{"formula": "ScMgNO", "sg": "Pbcm", "xc": "r²SCAN", "volume [Å³ per atom]": 12.3}
{"formula": "VTa7", "sg": "Pmmm", "xc": "PET-OMat-S (machine-learned potential)", "volume [Å³ per atom]": 17.7}
{"formula": "ZrSc4S", "sg": "C2/c", "case": "under 1 GPa", "xc": "GGA-PBEsol", "volume [Å³ per atom]": 21.7}
{"formula": "Li4BaSb2", "sg": "R-3m", "xc": "r²SCAN", "volume [Å³ per atom]": 24.8}
{"formula": "Y3ScO6", "sg": "R-3", "case": "at 8 GPa", "xc": "GGA-PBEsol", "volume [Å³ per atom]": 13.2}
{"formula": "GaAl3Hg4Co4Rh4", "sg": "P-43m", "case": "under 3 GPa", "xc": "PET-OMat-S (machine-learned potential)", "volume [Å³ per atom]": 14.6}
{"formula": "Al2MgB6", "sg": "P6/mmm", "xc": "HSE", "volume [Å³ per atom]": 8.7}
{"formula": "PtRu2Zr3", "sg": "P4/mmm", "xc": "r²SCAN", "volume [Å³ per atom]": 17.8}
{"formula": "Ga2STe2", "sg": "Imm2", "xc": "r²SCAN", "volume [Å³ per atom]": 29.2}
{"formula": "Hg3STe2", "sg": "P1", "xc": "PET-OMat-S (machine-learned potential)", "volume [Å³ per atom]": 32.1}
{"formula": "Co4RhNiAl6", "sg": "Imm2", "case": "+1% uniaxial strain along [001]", "xc": "PET-OMat-S (machine-learned potential)", "volume [Å³ per atom]": 12.1}
{"formula": "Ni2Mn3", "sg": "P4/mmm", "xc": "r²SCAN", "remark": "doubtful: it relaxed to a cell whose proportions differ from the given one's by over 8%", "volume [Å³ per atom]": 12.5}
{"formula": "GaCrMoC", "sg": "P-3m1", "xc": "PET-OMat-S (machine-learned potential)", "volume [Å³ per atom]": 12.4}
{"formula": "L10 FeNi", "sg": "P4/mmm", "case": "+1.5% axial strain in the [110] direction", "xc": "CHGNet 0.3.0 (machine-learned potential)", "volume [Å³ per atom]": 11.2, "experimental value": "unstrained FeNi (P4/mmm): volume = 11.49 Å³/atom (diffraction)"}
{"formula": "Cu7Si2", "sg": "P-3m1", "case": "under 12 GPa", "xc": "GGA-PBEsol", "volume [Å³ per atom]": 11.0}
{"formula": "W3MoO12", "sg": "Pmm2", "case": "at 12 GPa", "xc": "GGA-PBEsol", "volume [Å³ per atom]": 13.1}